Calculated properties

SbBP2 in P3m1 was studied in PBE, where its density ρ equals 4.121 g cm⁻³, its mean nearest-neighbour (NN) spacing equals 2.165 Å, its lattice constant a equals 3.417 Å, its unit-cell parameter c equals 7.754 Å and its mean distance between the antimony site and the 4 closest atoms equals 2.768 Å.
Within PBEsol, lead tin selenide (Pb3SnSe4) in P4/mmm, tetragonal is found to have a density ρ of 7.865 g cm⁻³, a mean nearest-neighbour (NN) spacing of 3.014 Å, a lattice constant a of 4.282 Å, a unit-cell parameter c of 12.16 Å and a mean distance between the selenium site and the 6 closest atoms of 3.032 Å.
Within PBEsol, aluminum gallium oxide (AlGaO3) in R3c, rhombohedral is found to have a density ρ of 5.264 g cm⁻³, a mean nearest-neighbour (NN) spacing of 1.886 Å, a lattice constant a of 4.893 Å, a unit-cell parameter c of 13.21 Å and a mean distance between the aluminum site and the 6 closest atoms of 1.925 Å.
In the lab, HgTe (F-43m) shows a density of 8.081 g/cm³ (single crystal, 290 K). Within PBE+D3(BJ), cinnabar HgTe is found to have a density ρ of 9.010 g cm⁻³, a mean nearest-neighbour (NN) spacing of 2.761 Å, a lattice constant a of 4.523 Å, a unit-cell parameter c of 10.24 Å and a mean distance between the tellurium site and the 2 closest atoms of 2.761 Å.
Experimentally, BaFeO3 (perovskite type) has a density of 6.303 g/cm³ (X-ray cell volume). Within PBEsol, cubic BaFeO3 in Pm-3m (spins alternating (111) planes) is found to have a density ρ of 6.679 g cm⁻³ and a mean nearest-neighbour (NN) spacing of 2.119 Å.
As measured, ZrSe2 (P-3m1) has a density of 5.47 g/cm³ and a = 3.77 Å (CdI2 type). Within r2SCAN+D3(BJ), 1T-ZrSe2 in P-3m1, trigonal is found to have a density ρ of 5.403 g cm⁻³, a mean nearest-neighbour (NN) spacing of 2.689 Å, a lattice constant a of 3.786 Å, a unit-cell parameter c of 6.170 Å and a shortest interatomic distance involving Zr of 2.689 Å.
Within PBEsol, gold indium germanide (Au3InGe4) in P-3m1, trigonal is found to have a density ρ of 10.04 g cm⁻³, a mean nearest-neighbour (NN) spacing of 2.702 Å, a lattice constant a of 4.059 Å, a unit-cell parameter c of 23.10 Å and a d_avg (Ge site to first-shell neighbours) of 2.818 Å.
murdochite-type Ni6MnO8 in Fm-3m (-0.5% uniaxial strain along [110]) was studied in PBE (remark: not the ground state), where its density ρ equals 6.019 g cm⁻³, its mean nearest-neighbour (NN) spacing equals 2.011 Å, its shortest bond length from Ni to its first coordination sphere equals 2.094 Å, its distance from nickel to the furthest atom in its first coordination sphere equals 2.111 Å and its mean lateral strain ε_lat equals 0.171 %.
Within PBEsol, Ag2Co3 intermetallic in R-3m, rhombohedral is found to have a density ρ of 10.01 g cm⁻³, a mean nearest-neighbour (NN) spacing of 2.504 Å, a lattice constant a of 2.646 Å, a unit-cell parameter c of 32.22 Å and a mean distance between the cobalt site and the 12 closest atoms of 2.581 Å.
Zr3Ag3Cd2 intermetallic in Pmm2, orthorhombic was studied in PBEsol, where its density ρ equals 8.768 g cm⁻³, its mean nearest-neighbour (NN) spacing equals 2.901 Å, its lattice constant a equals 4.986 Å, its cell length b equals 5.867 Å, its unit-cell parameter c equals 5.323 Å and its mean distance between the cadmium site and the 12 closest atoms equals 3.017 Å.
Within PBEsol, MnZr2MoB8 in Pmmm is found to have a density ρ of 6.372 g cm⁻³, a mean nearest-neighbour (NN) spacing of 1.997 Å, a lattice constant a of 3.093 Å, a cell length b of 5.412 Å, a unit-cell parameter c of 6.536 Å and a mean distance between the manganese site and the 12 closest atoms of 2.342 Å.
Within PBEsol, barium calcium zirconium oxide (BaCaZr2O6) in Amm2, orthorhombic is found to have a density ρ of 5.285 g cm⁻³, a mean nearest-neighbour (NN) spacing of 2.144 Å, a lattice constant a of 8.256 Å, a cell length b of 5.833 Å, a unit-cell parameter c of 5.949 Å and a d_avg (Ca site to first-shell neighbours) of 2.277 Å.
Within PBE, YScIn2N4 in P1 is found to have a density ρ of 6.631 g cm⁻³, a mean nearest-neighbour (NN) spacing of 2.296 Å, a lattice constant a of 5.750 Å, a cell length b of 6.683 Å and a unit-cell parameter c of 6.699 Å.
Within r2SCAN, iridium germanide (Ir3Ge7) in Im-3m, cubic (-1% [001] uniaxial strain) is found to have a density ρ of 10.97 g cm⁻³, a mean nearest-neighbour (NN) spacing of 2.534 Å, a shortest bond length from Ge to its first coordination sphere of 2.489 Å, a distance from germanium to the furthest atom in its first coordination sphere of 2.590 Å and a mean lateral strain ε_lat of 0.256 %.
Within PBE, calcium zinc oxide (Ca3ZnO4) in Imm2, orthorhombic is found to have a density ρ of 3.317 g cm⁻³, a mean nearest-neighbour (NN) spacing of 2.174 Å, a lattice constant a of 3.837 Å, a cell length b of 9.637 Å, a unit-cell parameter c of 6.758 Å and a mean distance between the calcium site and the 5 closest atoms of 2.320 Å.
Within PBEsol, Hg2 S1 Se1 Te2 Zn2 in Pmm2, orthorhombic is found to have a density ρ of 6.822 g cm⁻³, a mean nearest-neighbour (NN) spacing of 2.516 Å, a lattice constant a of 4.213 Å, a cell length b of 8.581 Å, a unit-cell parameter c of 6.047 Å and a mean distance between the zinc site and the 4 closest atoms of 2.528 Å.
Experiment gives WO2 (MoO2 type, monoclinic, P21/c) a density of 10.82 g/cm³ (X-ray). Within PBE, rutile WO2 in P4_2/mnm, tetragonal is found to have a density ρ of 10.62 g cm⁻³, a mean nearest-neighbour (NN) spacing of 1.981 Å, a lattice constant a of 4.994 Å, a unit-cell parameter c of 2.705 Å and a mean distance between the tungsten site and the 6 closest atoms of 2.032 Å.
In experiments on Cs2SnI6 (Fm-3m), a = 11.67 Å. Within r2SCAN, Cs2SnI6 in Fm-3m is found to have a density ρ of 4.586 g cm⁻³, a mean nearest-neighbour (NN) spacing of 3.174 Å, a lattice constant a of 11.84 Å and a d_avg (I site to first-shell neighbours) of 2.885 Å.
In the lab, SrAl4 (I4/mmm) shows a density of 2.948 g/cm³ (X-ray density) and a = 4.46 Å (BaAl4 type (D1_3), X-ray diffraction). Within PBE, SrAl4 intermetallic in I4/mmm, tetragonal is found to have a density ρ of 2.897 g cm⁻³, a mean nearest-neighbour (NN) spacing of 2.807 Å, a lattice constant a of 4.464 Å, a unit-cell parameter c of 11.25 Å and a mean distance between the strontium site and the 16 closest atoms of 3.504 Å.
sodium platinum hydride (Na2PtH6) in Fm-3m, cubic (ε_biax = +3% in the (001) plane) was studied in PBEsol, where its density ρ equals 4.166 g cm⁻³, its mean nearest-neighbour (NN) spacing equals 1.853 Å, its shortest bond length from H to its first coordination sphere equals 1.645 Å, its distance from hydrogen to the furthest atom in its first coordination sphere equals 1.645 Å and its lattice strain Δd/d_0 of the (001) planes equals -1.995 %.
C1 Ge5 Pb2 Si4 in P3m1, trigonal was studied in PBEsol, where its density ρ equals 6.031 g cm⁻³, its mean nearest-neighbour (NN) spacing equals 2.389 Å, its lattice constant a equals 3.389 Å, its unit-cell parameter c equals 24.97 Å and its d_avg (Pb site to first-shell neighbours) equals 3.023 Å.
Within PBE, ordered Zr0.5Ti0.5S2 in P-4m2, tetragonal is found to have a density ρ of 3.775 g cm⁻³, a mean nearest-neighbour (NN) spacing of 2.491 Å, a lattice constant a of 4.321 Å, a unit-cell parameter c of 6.299 Å and a mean distance between the sulfur site and the 2 closest atoms of 2.491 Å.
Within PBE, Ti2Nb3MoN6 in Cm is found to have a density ρ of 7.439 g cm⁻³, a mean nearest-neighbour (NN) spacing of 2.123 Å, a lattice constant a of 9.874 Å, a cell length b of 4.337 Å, a unit-cell parameter c of 6.103 Å and a lattice parameter β (conventional cell) of 108.7 degrees.
C1 Mo1 N1 Ti1 in R3m, rhombohedral was studied in PBE, where its density ρ equals 6.988 g cm⁻³, its mean nearest-neighbour (NN) spacing equals 2.128 Å, its lattice constant a equals 3.042 Å, its unit-cell parameter c equals 15.10 Å and its mean distance between the molybdenum site and the 6 closest atoms equals 2.188 Å.
As measured, PtSi (MnP type, Pnma) has a density of 12.394 g/cm³ (X-ray density). Within PBEsol, platinum silicide (PtSi) in Pm-3m, cubic is found to have a density ρ of 13.12 g cm⁻³, a mean nearest-neighbour (NN) spacing of 2.638 Å, a lattice constant a of 3.046 Å and a shortest interatomic distance involving Pt of 2.638 Å.
K1 O6 Si2 Y1 in I-42m, tetragonal was studied in PBEsol, where its density ρ equals 4.949 g cm⁻³, its mean nearest-neighbour (NN) spacing equals 1.934 Å, its lattice constant a equals 5.073 Å, its unit-cell parameter c equals 7.306 Å and its mean distance between the silicon site and the 6 closest atoms equals 1.814 Å.
Within PBEsol, ordered Ta0.5Nb0.5N in Pc, monoclinic is found to have a density ρ of 11.76 g cm⁻³, a mean nearest-neighbour (NN) spacing of 2.203 Å, a lattice constant a of 4.084 Å, a cell length b of 4.084 Å, a unit-cell parameter c of 5.502 Å and a lattice parameter β (conventional cell) of 111.8 degrees.
titanium vanadium oxide (TiVO4) in I-4m2, tetragonal (initialized as orthorhombic Pmn2_1) was studied in LDA, where its density ρ equals 4.234 g cm⁻³, its mean nearest-neighbour (NN) spacing equals 1.895 Å, its lattice constant a equals 3.722 Å, its unit-cell parameter c equals 9.220 Å and its shortest interatomic distance involving V equals 1.887 Å.
Within PBEsol, NaAlPb intermetallic in P4/nmm, tetragonal is found to have a density ρ of 5.466 g cm⁻³, a mean nearest-neighbour (NN) spacing of 3.019 Å, a lattice constant a of 4.457 Å, a unit-cell parameter c of 7.866 Å and a mean distance between the lead site and the 4 closest atoms of 2.893 Å.
In the lab, RbF (Fm-3m) shows a density of 3.8665 g/cm³ (NaCl structure) and a = 5.63 Å (NaCl structure, x-ray diffraction). rocksalt RbF in Fm-3m, cubic was studied in PBE, where its density ρ equals 3.666 g cm⁻³, its mean nearest-neighbour (NN) spacing equals 2.871 Å, its lattice constant a equals 5.741 Å and its mean distance between the rubidium site and the 6 closest atoms equals 2.871 Å.
Within PBEsol, ZrNbSi2 in P21/m is found to have a density ρ of 6.174 g cm⁻³, a mean nearest-neighbour (NN) spacing of 2.540 Å, a lattice constant a of 5.154 Å, a cell length b of 3.744 Å, a unit-cell parameter c of 6.701 Å and a lattice parameter β (conventional cell) of 91.35 degrees.
YInO3 in R3c was studied in PBEsol, where its density ρ equals 6.186 g cm⁻³, its mean nearest-neighbour (NN) spacing equals 2.154 Å, its lattice constant a equals 5.633 Å, its unit-cell parameter c equals 14.75 Å and its mean distance between the yttrium site and the 6 closest atoms equals 2.277 Å.